Calculated properties

rVV10 gives triclinic C₄₀H₆₀N₂O₆ in P1̄ (at a pressure of 4 GPa) a lattice constant a of 4.557 Å, a lattice constant b of 10.05 Å, a density of 1.511 g/cm³, a mean distance to the nearest neighbour of 1.125 Å, a shortest distance from N to its first shell of neighbours of 1.357 Å and a longest distance from N to its first shell of neighbours of 1.469 Å. In the lab, C40H60N2O6 (P-1) shows a = 5.097, b = 10.746, c = 16.604 Å (single crystal, 120 K, single-crystal X-ray diffraction, on the paper's own axes).
r²SCAN+D3(BJ) gives TeAs2 in P-3m1 a lattice constant a of 3.917 Å, a lattice constant c of 16.72 Å, a density of 6.220 g/cm³, a mean distance to the nearest neighbour of 2.712 Å, a shortest distance from Te to its first shell of neighbours of 2.789 Å and a longest distance from Te to its first shell of neighbours of 2.953 Å.
PBEsol predicts that UNiC2 in P4/nmm has a lattice constant a of 3.452 Å, a lattice constant c of 7.253 Å, a density of 12.32 g/cm³ and a mean distance to the nearest neighbour of 1.823 Å. In experiments on UNiC2 (P4/nmm), a = 3.512, c = 7.339 Å (polycrystal, powder X-ray diffraction).
r2SCAN gives monoclinic Ag₄Pt₄ScY₃ in Cm (uniaxial [100] strain of +3.6%) a lattice constant a of 9.372 Å, a lattice constant b of 11.03 Å, a lattice constant c of 5.189 Å, a density of 10.57 g/cm³, a mean distance to the nearest neighbour of 2.795 Å and a shortest distance from Y to its first shell of neighbours of 2.831 Å.
r2SCAN gives monoclinic Zn₂CuCdO₄ in P2/m a lattice constant a of 5.362 Å, a lattice constant b of 3.103 Å, a lattice constant c of 5.384 Å, a density of 7.187 g/cm³, a mean distance to the nearest neighbour of 2.051 Å and a β of the conventional cell of 107.1 °.
r2SCAN predicts that tetragonal Pb₄Pt₄PdNi₃ in I4mm (+1.5% isotropic strain within the (100) plane) has a lattice constant a of 5.628 Å, a lattice constant c of 13.54 Å, a density of 14.66 g/cm³, a mean distance to the nearest neighbour of 2.679 Å, a shortest distance from Pb to its first shell of neighbours of 2.733 Å and a longest distance from Pb to its first shell of neighbours of 3.084 Å.
HSE06 predicts that orthorhombic ordered Cs₂CaCl₂I₀.₅Br₁.₅ in Amm2 (uniaxial [010] strain of +1%) has a lattice constant a of 7.691 Å, a lattice constant b of 7.797 Å, a lattice constant c of 18.53 Å, a density of 3.347 g/cm³, a mean distance to the nearest neighbour of 3.081 Å and a shortest distance from Cl to its first shell of neighbours of 2.734 Å.
r2SCAN gives orthorhombic PdK₂S₂ in Cmc2₁ a lattice constant a of 3.624 Å, a lattice constant b of 11.58 Å, a lattice constant c of 11.88 Å, a density of 3.315 g/cm³ and a mean distance to the nearest neighbour of 2.701 Å.